Computed values

* monoclinic BaAs3 (C2/m), under biaxial strain of +0.8% in the (001) plane: PET-OMAD-S (machine-learned potential) volume per atom 27 Å³ per atom
* LaW2Si2C (P4/mmm): DFT-r2SCAN formation enthalpy -0.4 eV atom⁻¹
* orthorhombic CdSrBaAs2 (Cmc2_1): DFT-r2SCAN volume per atom 31 Å³ per atom
* CsCl-type YTl (Pm-3m): DFT (LDA) volume per atom 25 Å³ per atom; vs measured: volume 26.39 Å³/atom (diffraction)
* rock salt cadmium sulphide, under biaxial strain of -0.5% in the (110) plane: rVV10 (remark: without LO-TO splitting) highest phonon wavenumber at q = 0 (without LO–TO splitting) 134 1/cm; vs measured: CdS (F-43m): highest zone-centre phonon 246 cm⁻¹ (film, 4.1 nm, 100 K, in situ resonant Raman)
* tetragonal ZnBeS2 (P-4m2): DFT-r2SCAN 300 K lattice thermal conductivity (LTC) transverse to the c axis 30.55 W/m·K, c-axis phonon thermal conductivity κph at room temperature 21.02 W/m·K
* orthorhombic WTi5 (Cmmm): EAM (force field) volume per atom 17 Å³ per atom
* tetragonal Ga2Se2Te (I4_1md), under biaxial strain of -4.5% in the (110) plane: DFT-HSE06 unit cell dimension a 7.323 Å, unit-cell parameter c 10.41 Å, theoretical density 5.072 g/cm^3, ⟨dNN⟩ 2.435 Å, shortest Se nearest-neighbour distance 2.403 Å, longest Se bond length in the first coordination shell 2.473 Å; vs measured: unstrained Ga2Se2Te (I41md): a = 7.261, c = 10.72 Å (diffraction)